Calculated properties

Zn2Hg2PbSe5 in R3m was studied in DFT (r2SCAN), where its atomic volume equals 28.2 Å3/atom.
Within WC, PdPt2Fe in Pmmm is found to have a net spin moment of 0.92 μ_B/atom.
Within DFT (LDA), SnIn2Au2 in P-3m1 (remark: doubtful: it includes the strain energy of another functional's geometry) is found to have a formation energy per atom of -0.09 eV/atom.
Measurements on unstrained BiNbO4 (P-1) find a band gap of 3.36 eV (powder, diffuse reflectance). BiNbO4 in P-1 (-1% biaxial strain in the (010) plane) was studied in hybrid DFT (HSE06), where its computed bandgap equals 3.68 eV.
Within DFT (r2SCAN), Sc2SbSe in R-3m (-3.6% biaxial strain in the (11-20) plane) is found to have a strain perpendicular to the (11-20) plane of 2.739 %.
1T-HfS2 in P-3m1 (-2% uniaxial strain along [0001]) was studied in HSE06+D3, where its atomic volume equals 22.3 Å3/atom.
SnCaSb2O8 in Cmmm was studied in DFT (PBEsol), where its computed minimum direct band gap equals 0.736 eV.
AlNb2ZrC2 in P6_3/mmc was studied in DFT (r2SCAN), where its atomic volume equals 14.1 Å3/atom.
A freestanding sheet of ScSbSe3 (+1.6% biaxial strain in its plane) was studied in DFT (PBEsol), where its conduction-band effective mass equals 0.19 m_e.
Experiment gives YP (NaCl type, Fm-3m) a formation enthalpy of -73.7 kcal/mol. B2 yttrium phosphide was studied in rMS-RPBEl, where its formation energy per atom equals -1.11 eV/atom.
Within vdW-DF, Al12Ru3Fe in Amm2 (remark: doubtful: the gap is so narrow that the bands may be crossed or inverted) is found to have a computed bandgap of 0.02 eV.
Within PET-OMat-S (machine-learned potential), Mg in Im-3m is found to have an elastic stiffness coefficient c11 of 32.50 GPa, an elastic stiffness coefficient c12 of 35.84 GPa and an elastic stiffness coefficient c44 of 31.01 GPa.
ordered Cd0.6Hg0.4S in Imm2 was studied in DFT (r2SCAN), where its atomic volume equals 25.7 Å3/atom.
Within hybrid DFT (HSE06), SnHgTl2S4 in C2 (on the lattice of Cs2HgSnS4) is found to have a computed bandgap of 2.58 eV.
Within GFN1-xTB (tight binding), GeSi13 in Cm (-1.6% uniaxial strain along [010]) (remark: doubtful: the gap is so narrow that the bands may be inverted) is found to have a conduction-band effective mass of 0.35 m_e.
Within hybrid DFT (HSE06), PtAg3 in P63/mmc (started as Cmcm) is found to have an electronic density of states near the Fermi level (within about 0.2 eV) of 0.247 states/eV per atom and an energy difference ΔE with respect to the I4/mmm phase of 133.4 meV atom⁻¹.
Ge4SiC in P3m1 (-3% biaxial strain in the (0001) plane) was studied in DFT (r2SCAN), where its atomic volume equals 17.6 Å3/atom.
Within PET-OMAD-S (machine-learned potential), ordered In0.25Ga0.75Sb0.5As0.5 in R3m (at 8 GPa) is found to have an arithmetic mean of the Voigt and Reuss shear moduli of 26.10 GPa, a modulus of elasticity (Hill average) of 71.32 GPa, an elastic stiffness coefficient c11 of 130.0 GPa, an elastic stiffness coefficient c12 of 70.07 GPa, an elastic stiffness coefficient c13 of 62.85 GPa and an elastic stiffness coefficient c33 of 148.3 GPa.
Within hybrid DFT (HSE06), HgLiFrS2 in I-4m2 is found to have an atomic volume of 26.8 Å3/atom.
Within r²SCANh, MgCu2HfTe4 in I-42m is found to have a computed minimum direct band gap of 1.762 eV.
MnCrFe2 in Fm-3m was studied in WC (remark: doubtful), where its net spin moment equals 1.29 μ_B/atom.
Al2InSb3 in Imm2 (+2.25% shear strain between [010] and [100]) was studied in DFT (PBEsol), where its minimum optical phonon frequency ω_min at the Γ point (imaginary modes negative) equals 48.22 cm⁻¹.
Cs2InCl5 in P4/mmm was studied in TPSS (remark: doubtful), where its m_h* (harmonic average over directions) equals 1.999 m_e.
Within DFT (PBEsol), C14 Os2Pu (+0.75% shear strain between [1-100] and [11-20]) is found to have an average nearest-neighbor distance of 2.746 Å, a shortest Os nearest-neighbour distance of 2.566 Å and a distance from osmium to the furthest atom in its first coordination sphere of 2.716 Å.